Task: estimate the HSE06 hybrid DFT result for TlP (P2₁/c, monoclinic).
Answer: calculated band gap 0.00 eV

Q: What does GW (G₀W₀@r²SCAN) give for RbSrF₃ (R3̄, rhombohedral)?
A: The calculated band gap is 10.09 eV.

Task: estimate the r²SCAN+U result for NiF3 (P21/c).
Answer: calculated band gap 1.31 eV

Q: What does DFT (PBE) give for MoPtSi (P6̄2m, hexagonal)?
A: The calculated band gap is 0.00 eV.

Q: What does GW (G₀W₀@HSE06) give for KBiClF₆ (Cm, monoclinic) (start: HSE06)?
A: The calculated band gap is 6.07 eV.

Q: What does r²SCAN+rVV10 give for ThSnOS2 (P4/nmm)?
A: The calculated band gap is 0.92 eV.

Task: estimate the HSE06 hybrid DFT result for KAlH₄ (P4₂/nmc, tetragonal).
Answer: calculated band gap 5.67 eV

Q: What does r2SCAN meta-GGA give for CO₂ (R3̄c, rhombohedral)?
A: The calculated band gap is 6.28 eV.

Task: estimate the HSE06 hybrid DFT result for AgAuF₆ (P2₁/c, monoclinic).
Answer: calculated band gap 1.48 eV

Task: estimate the r²SCAN+U result for Mn2F7 (P-1).
Answer: calculated band gap 0.21 eV

Q: What does DD-r²SCANH with spin-orbit coupling give for Tl3Zr2Br9 (P63/m)?
A: The calculated band gap is 2.11 eV.

Task: estimate the r2SCAN meta-GGA result for MgSeO₄ (Cmcm, orthorhombic) (non-spin-polarized).
Answer: calculated band gap 4.03 eV

Task: estimate the HSE06 hybrid DFT result for LuAuTe₂ (P3̄m1, trigonal).
Answer: calculated band gap 0.49 eV

As measured, AgF2 (Pbca) has a band gap of 2.2 eV (alpha-AgF2, ceramic, spectroscopic ellipsometry).
Task: estimate the HSE06 hybrid DFT result for alpha-AgF₂.
Answer: calculated band gap 2.57 eV

Task: estimate the DFT (PBE) result for BaZnSbAs (P4/nmm).
Answer: calculated band gap 0.00 eV

Task: estimate the r²SCAN+U result for Cu2MnO3 (Cm).
Answer: calculated band gap 0.13 eV

Task: estimate the HSE06 hybrid DFT result for NbS₂Br₂ (P1̄, triclinic).
Answer: calculated band gap 2.45 eV

Q: What does r²SCAN+rVV10 give for Li₃Y₂As₂P (P3̄m1, trigonal)?
A: The calculated band gap is 0.00 eV.

Task: estimate the HSEsol result for PbMg₂Cl₆ (P3̄1m, trigonal).
Answer: calculated band gap 5.12 eV

When Na3PS4 (P-421c) is measured, the band gap is 4.05 eV (powder, UV-vis diffuse reflectance).
Task: estimate the r²SCAN+rVV10 result for Na₃PS₄ (P4̄3m, cubic).
Answer: calculated band gap 3.70 eV

Task: estimate the evGW0 result for vimsite (CaB₂O₂(OH)₄).
Answer: calculated band gap 9.48 eV

Q: What does HSE06 hybrid DFT give for KBO2 (I-42d)?
A: The calculated band gap is 8.28 eV.

Task: estimate the HSE06 hybrid DFT result for Mg2MnWO6 (R3).
Answer: calculated band gap 3.37 eV

Task: estimate the HSE06 hybrid DFT result for Ga₂SnTeSe₂ (P3m1, trigonal).
Answer: calculated band gap 0.70 eV

Q: What does HSE06 hybrid DFT give for NaCoTiO₄ (P6̄, hexagonal)?
A: The calculated band gap is 3.39 eV.

Task: estimate the HSE06 hybrid DFT result for Ba₂AcSbO₆ (R3̄, rhombohedral).
Answer: calculated band gap 5.48 eV

Q: What does HSEsol give for LuCuMgS₃ (Cmcm, orthorhombic)?
A: The calculated band gap is 2.16 eV.

Q: What does r2SCAN meta-GGA give for Pb₂Cu₅O₈ (Imm2, orthorhombic)?
A: The calculated band gap is 0.18 eV.

Q: What does HSE06 hybrid DFT give for Rb₂Mg₂O₃ (I2₁3, cubic)?
A: The calculated band gap is 3.06 eV.

Q: What does HSE06 hybrid DFT give for Na₂CdS₂ (P2/m, monoclinic)?
A: The calculated band gap is 2.52 eV.

Q: What does r²SCAN+rVV10 give for AgPbTe₂ (Fd3̄m, cubic)?
A: The calculated band gap is 0.00 eV.

Q: What does HSE06 hybrid DFT give for BaCoMnOS2 (P21/m)?
A: The calculated band gap is 3.10 eV.